Computed values

* Sr2O(CN2) [C2/c]: HSE06 calculated electronic band gap 4.56 eV
* NiV2Te2O10 [P-1]: r²SCAN+U largest local moment 1.69 Bohr magnetons, μ_0M_s 0.00 T, energy by which FM order is favored over the best competing order -3 meV per magnetic atom
* SmMgAl4 [F-43m]: the Hubbard-I limit (on PBEsol, with multiplets scaled to measurement) f-ion valence in the Hubbard-I approximation 3, Hubbard-I charge-transfer energy Δ_CT (filled bands → f shell) 1.1 eV
* CuAu-I ordered InGaAs2 [P-4m2], temperature: 300: HSE06 phonon thermal conductivity in the direction of highest conductivity at 300 K from HSE06 Boltzmann transport calculations 23.39 W m⁻¹ K⁻¹, HSE06-BTE average κ_lat at 300 K with no isotope scattering 22.36 W m⁻¹ K⁻¹, relative contribution of four-phonon processes to the scattering of heat-carrying modes at 300 K, from the Boltzmann transport equation with HSE06 10.8 %, phonon mean free path at 50% cumulative lattice thermal conductivity at 300 K (BTE, HSE06) 239.7 nm, κ_L along a at 300 K (HSE06, BTE) 23.39 W m⁻¹ K⁻¹, lattice thermal conductivity κ_b at 300 K from HSE06 BTE calculations 23.39 W m⁻¹ K⁻¹; vs measured: In0.5Ga0.5As (alloy, F-43m): thermal conductivity 0.05 W/(cm K), or 5 W/(m K) (polycrystal, lattice part, minimum of the alloy series)
* Ca2MgPd2 [Immm]: PBEsol bulk modulus B_0 60 GPa
* kesterite-type Cu2ZnSiTe4: HSE06 calculated minimum direct band gap 1.45 eV, calculated E_g (with SOC) 1.05 eV; vs measured: Cu2ZnSiTe4 (stannite, I-42m): band gap 1.47 eV (300 K, direct); Cu2ZnSiTe4 (tetragonal, I-42m): band gap 1.47 eV
* TaRu4Ga3 [I4/mmm]: r2SCAN formation energy from the elements -0.51 eV per atom
* MgP2 [C2/m]: r²SCAN+rVV10, from the Fermi surface average plasma frequency 4.22 eV
* Y2TeSe2 [Immm]: perturbation theory (r²SCAN) electronic dielectric constant supplied to AMSET 6.8
* BaGa2O(AsO4)2 [C2]: r²SCAN+U formation energy from the elements -1.99 eV per atom
* pseudobrookite-type CoTi2O5: PBEsol bulk modulus B_0 184 GPa
* TiSnO4 [Cmmm]: r2SCAN bulk modulus B_0 221 GPa
* MnV2O5 [Cmcm]: Meep, on r²SCAN+U with the gap of HSE06 wire-grid polarizer extinction ratio at 193 nm 36.4 dB, wire-grid transmittance T at λ = 193 nm 29 %
* TaZnAl [Amm2], (010) surface: r2SCAN E_vac − E_F 4.48 eV
* α-Ge3N4: HSE06 calculated minimum direct band gap 3.85 eV
* ScCo2Sn2(101) slab [Pmmn]: r2SCAN surface energy per unit area 1.25 J m-2